- orthorhombic CsAuHg in Pnma, no. 62: r2SCAN V/N 32.9 A^3/atom
- tetragonal Ba₂ZrTiO₆ in P4mm, no. 99: HSE06 V/N 13.8 A^3/atom
- monoclinic Ba₂LaBiO₆ in C2/m, no. 12: r2SCAN V/N 17.1 A^3/atom
- orthorhombic BeAlPTe in Pmn2₁, no. 31: r2SCAN+rVV10 V/N 21.4 A^3/atom
- orthorhombic Ba₂AsCl in Pnma, no. 62: r2SCAN V/N 36.5 A^3/atom
- SrRe2O8 in I4/m: optB86b-vdW V/N 20.4 A^3/atom
- monoclinic MnHfO₄ in P2/c, no. 13: r2SCAN+U V/N 10.3 A^3/atom
- tetragonal Sr₃Mn₄Rh₂As₆ in I4/mmm, no. 139: r2SCAN V/N 21.2 A^3/atom
- rock salt YS in Fm3̄m, no. 225: r2SCAN V/N 21.1 A^3/atom; vs measured: volume = 20.65 Å³/atom (diffraction)
- tetragonal Ca₂Ni₃As₄ in P4mm, no. 99: r2SCAN V/N 17.6 A^3/atom
- cubic HfO₂ in P4̄3m, no. 215: HSE06 V/N 10.9 A^3/atom; vs measured: HfO2 (P21/c): volume = 11.53 Å³/atom (diffraction)
- rhombohedral H₃B₇O₉ in R3, no. 146: PBE V/N 27.5 A^3/atom
- hexagonal SrSi₂ in P6₃/mmc, no. 194: r2SCAN V/N 23.0 A^3/atom; vs measured: SrSi2 (P4332): volume = 23.26 Å³/atom (diffraction)
- anti-ThCr2Si2-type La₂BiO₂: r2SCAN+rVV10 V/N 23.3 A^3/atom
- perovskite NaSbO₃: PBE V/N 11.8 A^3/atom; vs measured: volume = 11.21 Å³/atom (diffraction)
- hexagonal LuRuB₄ in P6̄2m, no. 189: PBE V/N 10.2 A^3/atom